BaSmAgS3 (Cmcm) / r²SCAN+rVV10 / mean atomic volume: 24.6 Å^3/atom
FeGa2S4 (I-4) / r2SCAN / mean atomic volume: 21.2 Å^3/atom; vs experiment: FeGa2S4 (P-3m1): volume 19.91 Å³/atom (diffraction)
scandium zirconium tin carbide (Sc<sub>3</sub>ZrSn<sub>2</sub>C<sub>2</sub>) (#156) / r2SCAN / mean atomic volume: 18.2 Å^3/atom
BaCr<sub>2</sub>(SeO<sub>3</sub>)<sub>4</sub> (#2) / r²SCAN+U / mean atomic volume: 14.4 Å^3/atom
C<sub>16</sub>H<sub>13</sub>BN<sub>2</sub> (#4) / r²SCAN+rVV10 / mean atomic volume: 9.1 Å^3/atom
calcium thorium bromide (CaThBr<sub>6</sub>) (#51) / r²SCAN+rVV10 / mean atomic volume: 29.0 Å^3/atom
Mn3RhP2 (Pmc21) / r2SCAN / mean atomic volume: 13.4 Å^3/atom
cesium silver neptunium iodide (Cs<sub>2</sub>AgNpI<sub>6</sub>) (#164) / r²SCAN+rVV10 / mean atomic volume: 42.9 Å^3/atom
La-Al-Sn compound La<sub>3</sub>AlSn (#12) / r2SCAN / mean atomic volume: 33.0 Å^3/atom
thallium actinium bismuth telluride (Tl<sub>3</sub>AcBi<sub>2</sub>Te<sub>6</sub>) (#12) / r²SCAN+rVV10 / mean atomic volume: 36.4 Å^3/atom
Nb-Ru compound Nb<sub>5</sub>Ru (#65) / r2SCAN / mean atomic volume: 17.1 Å^3/atom
lanthanum bismuth chloride (La<sub>4</sub>BiCl<sub>5</sub>) (#12) / r²SCAN+rVV10 / mean atomic volume: 30.6 Å^3/atom
Hf-Pd-Zn compound Hf<sub>3</sub>PdZn<sub>2</sub> (#99) / r2SCAN / mean atomic volume: 18.0 Å^3/atom
niobium vanadium cobalt silicide (NbVCo<sub>2</sub>Si<sub>2</sub>) (#6) / r2SCAN / mean atomic volume: 13.8 Å^3/atom
Zr2ON2 (I4/mmm) / r2SCAN / mean atomic volume: 17.8 Å^3/atom
C<sub>6</sub>H<sub>12</sub>N<sub>5</sub>NaO<sub>5</sub> (#2) / r²SCAN+rVV10 / mean atomic volume: 9.1 Å^3/atom